crystal, space group, case, functional, remark, result, measured
hexagonal Ti₄In₃, "P6/mmm, No. 191", -, PET-MAD-S 1.6 (machine-learned potential), -, bulk modulus B 106 GPa, -
ferroelectric LiNbO₃, -, at 12 GPa, r²SCAN, -, lattice parameter a 4.984 angstrom; lattice constant c 13.55 angstrom; density ρ 5.053 g/cm3; mean nearest-neighbour distance 1.885 angstrom; minimum distance from Li to its nearest neighbors 1.941 angstrom; longest Li–neighbour distance in the first coordination sphere 2.151 angstrom, "LiNbO3 (R3c) at ambient pressure: a = 5.148, c = 13.863 Å (hexagonal axes); LiNbO3 (ilmenite, R3c) at ambient pressure: density = 4.628 g/cm³ (single crystal)"
cubic CoPdSi, "F4̄3m, No. 216", -, SOGGA, -, computed electronic band gap 0.00 eV, -
monoclinic Sn₂PbS₂I₂, "C2/m, No. 12", -, PBEsol, -, highest zone-center phonon frequency of the computed cell 234.7 cm-1; ΔE_mix vs. C2/m Pb₃S₂I₂ and C2/m Sn₃S₂I₂ -2.418 meV/atom, -
rhombohedral In₃Ga₂As₄Bi, "R3m, No. 160", -, PET-OMAD-S (machine-learned potential), -, Hill-averaged shear modulus G_H 20.37 GPa; modulus of elasticity (Hill average) 53.79 GPa; stiffness matrix element C11 76.39 GPa; stiffness matrix element C12 35.41 GPa; stiffness matrix element C13 32.65 GPa; stiffness matrix element C33 96.76 GPa, -
orthorhombic tridymite (SiO₂), "C222₁, No. 20", -, non-SCC DFTB (tight binding), -, volume per atom 13.9 Å³ per atom, volume = 15.08 Å³/atom (diffraction)
trigonal YSc₂Ga₃N₆, "P3̄m1, No. 164", -, WC, doubtful: it includes the strain energy of another functional's geometry, E_f -1.25 eV atom⁻¹, -
orthorhombic SrCd₂InSn, "Fmm2, No. 42", -, PBEsol, -, volume per atom 26.8 Å³ per atom, -
trigonal Zn₄STe₃, "P3m1, No. 156", -, r²SCAN, -, electron band mass 0.17 mₑ, -
cubic RbCsS, "F4̄3m, No. 216", -, PET-MAD-S 1.6 (machine-learned potential), -, volume per atom 42.3 Å³ per atom, -
YPt2Cu, P4/mmm, -, PBEsol, -, bulk resistivity at room temperature 7.7 μΩ cm, -
orthorhombic MgCd₂ZnTe₄, "Amm2, No. 38", -, r²SCAN, -, volume per atom 33.1 Å³ per atom, -
tetragonal CdPbS₂, "P4/mmm, No. 123", -, PBEsol, -, volume per atom 22.7 Å³ per atom, -
tetragonal Sr₂CaSbBr₂Cl, "P4/mmm, No. 123", -, PBEsol, -, E_f -1.87 eV atom⁻¹, -
Ga4NP2Sb, P3m1, +1% uniaxial strain along [1-100], r²SCAN, -, lattice parameter a 3.829 angstrom; lattice constant c 12.66 angstrom; density ρ 4.965 g/cm3; mean nearest-neighbour distance 2.242 angstrom; minimum distance from N to its nearest neighbors 1.947 angstrom; longest N–neighbour distance in the first coordination sphere 1.947 angstrom, -
In2GaAlSb4, I-4, -, PET-MAD-S 1.6 (machine-learned potential), without LO-TO splitting, highest optical phonon frequency at Γ 304 cm-1, -
monoclinic WMo₂S₂Se₄, "Cm, No. 8", -1.2% uniaxial strain along [010], rVV10, -, computed electronic band gap 0.87 eV, -
orthorhombic Rb₄AuBr₃, "Cmmm, No. 65", -, r²SCAN, -, lattice parameter a 9.828 angstrom; lattice constant b 13.88 angstrom; lattice constant c 4.896 angstrom; density ρ 3.872 g/cm3; mean nearest-neighbour distance 3.462 angstrom, -
tetragonal CoCu₅, "P4/mmm, No. 123", "+2.25% uniaxial strain along [001], other dimensions held", MEAM (force field), -, energy relative to the unstrained structure 3.447 meV/atom; axial stress under uniaxial loading (tensile positive) 4.111 GPa, -
Y2AuIn, P4/mmm, -, PBEsol, -, E_f -0.72 eV atom⁻¹, -
rhombohedral Ba₂CuO₂F, "R3̄m, No. 166", +2% biaxial strain in the (0001) plane, vdW-DF-cx, -, energy relative to the unstrained structure 2.926 meV/atom; mean in-plane normal stress in the tension-positive convention 1.089 GPa, -
CuGa3As2Te2, P-4m2, -, PET-OMat-S (machine-learned potential), -, lowest zone-centre optic mode frequency (negative when imaginary) 49.94 cm-1, -
NaGaH4, Cmcm, -, DD-RSH-CAM, -, computed smallest direct gap 8.151 eV, -
orthorhombic Sr₂CdO₃, "Imm2, No. 44", "+2.4% biaxial strain in the (001) plane, other dimensions held", r²SCAN, -, computed electronic band gap 1.85 eV, -
tetragonal CdIn₂Te₄, "I4/m, No. 87", -, HSE06, -, lowest zone-centre optic mode frequency (negative when imaginary) 45.77 cm-1, -
monoclinic InGaAlBSb₄, "Pm, No. 6", -, r²SCAN, -, avg. distance from Al to its 4 NNs 2.640 angstrom; avg. distance from B to its 4 NNs 2.429 angstrom, -
orthorhombic VNb₂TaC₄, "Pmmm, No. 47", -, PBEsol, -, lowest zone-centre optic mode frequency (negative when imaginary) 111.6 cm-1, -
tetragonal YVO₄, "P4/nbm, No. 125", -, PBEsol, -, S-wave velocity of the polycrystalline material 3.304 km s⁻¹; θ_D from elastic constants 489.5 K, -
orthorhombic Ge₂Se₃S, "Fmm2, No. 42", -, HSE06, -, volume per atom 22.3 Å³ per atom, -
Ra2LaRuO6, Fm-3m, -, PBEsol, not the ground state, Hill-averaged shear modulus G_H 56.80 GPa; modulus of elasticity (Hill average) 149.3 GPa; stiffness matrix element C11 257.9 GPa; stiffness matrix element C12 72.17 GPa; stiffness matrix element C44 40.41 GPa; VRH Poisson's ratio 0.314, -
tetragonal RuRh₃Sn₈, "P422, No. 89", -, r²SCAN, doubtful, ΔE_mix vs. I4/mcm RuSn₂ and I4/mcm RhSn₂ -4.970 meV/atom, -
Ag2GeTe2O, Cmc21, -, HSE06, -, E_f -0.49 eV atom⁻¹, -